## ordered CdS<sub>0.4</sub>Se<sub>0.4</sub>Te<sub>0.2</sub> in Cm, (010)-oriented surface, 6.4 Å film
PBEsol results
calculated E<sub>g</sub> (direct): 1.582 eV

## RbCaCl<sub>3</sub> in I4/mcm
HSE06 results
calculated E<sub>g</sub> (direct): 6.639 eV

## ordered Hg<sub>0.8</sub>Zn<sub>0.2</sub>S in I-4m2, (100)-oriented surface, 6.1 Å film
r2SCAN results
calculated E<sub>g</sub> (direct): 1.240 eV

## scheelite-type CaMoO4 in I41/a, (101) surface, 14.2 Å film
HISS results
calculated E<sub>g</sub> (direct): 5.949 eV
experiment: bulk CaMoO4 (I41/a): band gap 3.87 eV (powder, optical band gap)

## RaO in Fm-3m, (110)-oriented surface, 22.1 Å film
HSE06 results
calculated E<sub>g</sub> (direct): 2.347 eV

## Sr<sub>2</sub>Pb in Pnma, (001)-oriented surface, 15.1 Å film
HSE06 results
remark: doubtful: the gap is so narrow that the bands may be crossed or inverted
calculated E<sub>g</sub> (direct): 0.121 eV

## CaInClBr<sub>2</sub> in Cmcm
HSE06 results
calculated E<sub>g</sub> (direct): 4.352 eV

## In<sub>6</sub>N<sub>3</sub>PAs<sub>2</sub> in P31m, (10-10)-oriented surface, 5.8 Å film
N12 results
calculated E<sub>g</sub> (direct): 0.558 eV